First-principles data

When Zr2TiNbN4 in I4/mmm is calculated with SevenNet-0 (machine-learned potential) (remark: without LO-TO splitting), the highest Γ-point phonon frequency is 437 cm-1.
When TiCdN$_{2}$ in R$\bar{3}$m, no. 166 is calculated with r2SCAN+SOC, the theoretical band gap E$_{g}$ is 1.1 eV.
When SrY$_{2}$O$_{4}$ (strontium yttrium oxide) in Fd$\bar{3}$m, no. 227 is calculated with hybrid DFT (HSE06), the theoretical band gap E$_{g}$ is 5.3 eV. In the lab, SrY2O4 (Pnma) shows a band gap of 6.1 eV (vacuum-ultraviolet reflectance).
We ran DFT (r2SCAN) on ZnRuZr$_{2}$ in P4/mmm, no. 123 and found that its ρ is 8.108 g/cm^3, its average nearest-neighbour interatomic distance is 2.840 Å, its lattice parameter along the a axis is 3.276 Å, its lattice constant c is 6.657 Å and its ⟨d$_{NN}$⟩ (Zr site, 14-fold coordination) is 3.042 Å.
When Sr2SnO4 in Pbam is calculated with rigid-ion Morse (force field), the mean atomic volume is 15 Å³/atom.
We ran MACE-MPA-0 (machine-learned potential) on Mo3PtSe8 in R-3 and found that its Voigt–Reuss–Hill shear modulus is 53.31 GPa, its Young's modulus (Voigt–Reuss–Hill average) is 138.1 GPa, its c$_{11}$ is 177.5 GPa, its c$_{12}$ is 77.28 GPa, its c$_{13}$ is 78.98 GPa and its c$_{33}$ is 186.3 GPa.
We ran DFT (r2SCAN) on LaBaBS$_{4}$ in C2/m, no. 12 and found that its ⟨d$_{NN}$⟩ (La site, 3-fold coordination) is 2.898 Å.
When NbSe$_{2}$ (niobium diselenide) in R$\bar{3}$m, no. 166 is calculated with HSE06+D3(BJ), the mean atomic volume is 20 Å³/atom. As measured, NbSe2 (P-6m2) has a volume of 21.56 Å³/atom (diffraction).
When NdCsS$_{2}$ in P6$_{3}$/mmc, no. 194 (at 1 GPa) is calculated with SOGGA, the mean atomic volume is 29 Å³/atom.
When half-Heusler NiLuSb in F$\bar{4}$3m, no. 216 (at 8 GPa) is calculated with PET-OMAD-S (machine-learned potential) (remark: without LO-TO splitting), the highest Γ-point phonon frequency is 211 cm-1.
When Ga$_{2}$Ag$_{2}$Sc in I4/mmm, no. 139 is calculated with revTPSS, the theoretical band gap E$_{g}$ is 0.0 eV.
We ran DFT (PBEsol) on AlCuRuNb in F$\bar{4}$3m, no. 216 and found that its mean atomic volume is 14 Å³/atom.
When ZrAg$_{2}$Cs$_{2}$S$_{4}$ in C222, no. 21 is calculated with DFT (PBEsol), the directionally averaged hole effective mass (harmonic mean) is 0.883 mₑ, the Voigt–Reuss–Hill shear modulus is 15.58 GPa, the Young's modulus (Voigt–Reuss–Hill average) is 39.23 GPa, the maximum phonon frequency at Γ (simulation cell) is 369.3 cm-1, the Poisson's ratio ν$_{H}$ in the Hill approximation is 0.259 and the polycrystalline longitudinal sound velocity is 3.215 km s⁻¹.
When AlPt$_{3}$ in Fm$\bar{3}$m, no. 225 is calculated with rev-vdW-DF2, the mean atomic volume is 15 Å³/atom.
When Cu$_{2}$NiTa in P4mm, no. 99 is calculated with hybrid DFT (HSE06), the E$_{f}$ is 0.1 eV/atom.
When ordered In$_{0.5}$Al$_{0.5}$P in P$\bar{4}$m2, no. 115 is calculated with hybrid DFT (HSE06), the theoretical minimum direct band gap is 2.163 eV. In the lab, In0.5Al0.5P (zincblende random alloy, F-43m) shows a smallest direct gap of 2.6 eV (film, low-temperature optical absorption).